Simulation summary

| compound | space group | method | result | lab value |
|---|---|---|---|---|
| K₂C₃O₃N₃H | Cmcm | HSE06 hybrid DFT | calculated least direct gap 5.91 eV | optical gap = 4.94 eV (UV absorption cut-off edge) |
| Bi2HgO4 | C2/m | HSE06 hybrid DFT | calculated least direct gap 3.04 eV | - |
| Sr₂ZnO₃ | Imm2 | r2SCAN meta-GGA | calculated least direct gap 1.97 eV | - |
| Li₁₂OsMo₅O₂₄ | P1 | HSE06 hybrid DFT | calculated least direct gap 3.24 eV; calculated band gap with spin-orbit coupling 2.56 eV; density 3.36 g/cm³; energy above competing phases 9 meV/atom | - |
| HfSe₂I₂ | C2/m | HSE06 hybrid DFT | calculated least direct gap 2.11 eV; calculated band gap with spin-orbit coupling 1.90 eV | - |
| YAsTe | Pnma | HSE06 hybrid DFT | calculated least direct gap 0.60 eV; calculated band gap with spin-orbit coupling 0.53 eV | - |
| RbCd₂AlTe₄ | I4̄2m | HSE06 hybrid DFT | calculated least direct gap 0.74 eV; calculated band gap with spin-orbit coupling 0.56 eV | - |
| Na2Ca(O2)2 | Fddd | HSE06 hybrid DFT | calculated least direct gap 4.06 eV; density 2.45 g/cm³; energy above competing phases 42 meV/atom | - |